{"formula": "tetragonal SrTe2", "sg": "I4/mcm, no. 140", "xc": "rev-vdW-DF2", "volume per atom [Å³ per atom]": 34.3}
{"formula": "Mg2CoCr3S8", "sg": "R-3m", "xc": "DFT-r2SCAN", "volume per atom [Å³ per atom]": 18.3}
{"formula": "Y2Zr2N3", "sg": "R-3m", "xc": "DFT-r2SCAN", "volume per atom [Å³ per atom]": 15.4}
{"formula": "tetragonal Al4Ga4Mn4Zr", "sg": "I4/mmm, no. 139", "xc": "DFT-r2SCAN", "volume per atom [Å³ per atom]": 15.0}
{"formula": "Sc2CoIn", "sg": "P4/mmm", "xc": "r²SCAN+rVV10", "volume per atom [Å³ per atom]": 18.9}
{"formula": "orthorhombic (CH3NH3)2CdI4", "sg": "Cmce, no. 64", "xc": "HSE06+D3", "volume per atom [Å³ per atom]": 16.9}
{"formula": "monoclinic Ga3Hf2Ni", "sg": "Cm, no. 8", "xc": "DFT-r2SCAN", "volume per atom [Å³ per atom]": 16.1}
{"formula": "tetragonal Al2BiSb", "sg": "I-42d, no. 122", "xc": "r²SCAN+rVV10", "volume per atom [Å³ per atom]": 30.5}
{"formula": "YWC2", "sg": "Pnma", "xc": "DFT-r2SCAN", "volume per atom [Å³ per atom]": 13.0}
{"formula": "L12 Al3Ho", "xc": "DFT-r2SCAN", "volume per atom [Å³ per atom]": 18.8, "experiment": "Al3Ho (R-3m): volume 18.98 Å³/atom (diffraction)"}
{"formula": "BaTeO3", "sg": "P21/m", "xc": "DFT-HSE06", "volume per atom [Å³ per atom]": 18.9, "experiment": "volume 18.76 Å³/atom (diffraction)"}
{"formula": "tetragonal AuSb2Tb", "sg": "P4/nmm, no. 129", "xc": "DFT-r2SCAN", "volume per atom [Å³ per atom]": 24.2}
{"formula": "rhombohedral KSc3Se4", "sg": "R-3m, no. 166", "xc": "DFT-r2SCAN", "volume per atom [Å³ per atom]": 23.1}
{"formula": "tetragonal SiTeZr", "sg": "P4/nmm, no. 129", "xc": "r²SCAN+rVV10", "volume per atom [Å³ per atom]": 22.3, "experiment": "volume 21.58 Å³/atom (diffraction)"}
{"formula": "tetragonal CaCeO8V2", "sg": "I-4m2, no. 119", "xc": "DFT-HSE06", "volume per atom [Å³ per atom]": 13.6}
{"formula": "monoclinic Ca3IrSi3", "sg": "Cm, no. 8", "case": "spin polarization neglected", "xc": "DFT-r2SCAN", "volume per atom [Å³ per atom]": 22.8}
{"formula": "hexagonal N2NbSc", "sg": "P6_3/mmc, no. 194", "xc": "DFT-r2SCAN", "volume per atom [Å³ per atom]": 10.8}
{"formula": "cubic BiRb3", "xc": "r²SCAN+rVV10", "volume per atom [Å³ per atom]": 44.0}
{"formula": "Ca5Bi3", "sg": "P63/mcm", "xc": "r²SCAN+rVV10", "volume per atom [Å³ per atom]": 32.0}
{"formula": "orthorhombic Be2S3Zn", "sg": "Fdd2, no. 43", "xc": "r²SCAN+rVV10", "volume per atom [Å³ per atom]": 15.9}
{"formula": "chalcopyrite GaAlAs2", "sg": "I-42d", "xc": "DFT-r2SCAN", "volume per atom [Å³ per atom]": 22.8}
{"formula": "trigonal Ba2SnTl3", "sg": "P3m1, no. 156", "xc": "DFT-r2SCAN", "volume per atom [Å³ per atom]": 36.3}
{"formula": "MgMnPd6", "sg": "I4mm", "xc": "DFT-r2SCAN", "volume per atom [Å³ per atom]": 15.1}
{"formula": "cubic Rh", "sg": "Pm-3m, no. 221", "xc": "DFT-r2SCAN", "volume per atom [Å³ per atom]": 15.8, "experiment": "Rh (Fm-3m): volume 13.75 Å³/atom (diffraction)"}